Simulation summary

compound & space group & case & theory & result & experiment \\
\hline
Al3Ge & Pm-3m & - & r2SCAN & formation energy 0.2 eV/atom & - \\
As1 Nb1 O5 & Cc & - & r2SCAN & formation energy -2.1 eV/atom & - \\
S1 Se2 Sr3 & Cc & - & r2SCAN+rVV10 & shear modulus 4 GPa; Young's modulus 11 GPa & - \\
Ge1 Te4 Zn2 & I-4 & - & HSE06 & volume 30 Å³/atom & - \\
La3FeO6 & Cmc21 & - & r2SCAN & density 5.96 g/cm³; energy above competing phases 1 meV/atom; cohesive energy 6.59 eV/atom & - \\
Bi1 Mg2 N1 & Pnma & - & HSE06 & formation energy -0.3 eV/atom & - \\
AgAsO4 & C2/c & - & Boltzmann equation in r2SCAN+U & share of the lattice thermal conductivity that is tunnelling between modes at 300 K by the Boltzmann equation in r2SCAN+U 2.90 %; ratio of the best direction's lattice thermal conductivity to the worst's at 300 K by the Boltzmann equation in r2SCAN+U 3.11; lattice thermal conductivity in its worst direction at 300 K by the Boltzmann equation in r2SCAN+U 4.40 W/(m K); mean width of the phonons, as a share of their frequency, in r2SCAN+U at 300 K 1.4 %; mean lattice thermal conductivity in r2SCAN+U at 300 K 9.27 W/(m K) & - \\
ordered As2Se1.5S1.5 & P21/m & - & r2SCAN+rVV10 & calculated least direct gap 0.83 eV & - \\
Ti3Nb2B6 & Cmmm & - & r2SCAN & formation energy -0.9 eV/atom & - \\
AlB2-type MgB2 & P6/mmm & (0001) surface & PBEsol & work function 3.5 eV & - \\
ilmenite-type ZnSnO3 & R-3 & - & AMSET (on r2SCAN's bands) & mobility of electrons in the photodiode 232.7 cm²/(V s); mobility of holes in the photodiode 4.4 cm²/(V s) & - \\
CaCoSi2O6 pyroxene & - & - & r2SCAN+U & volume 11 Å³/atom & volume = 11.09 Å³/atom (diffraction) \\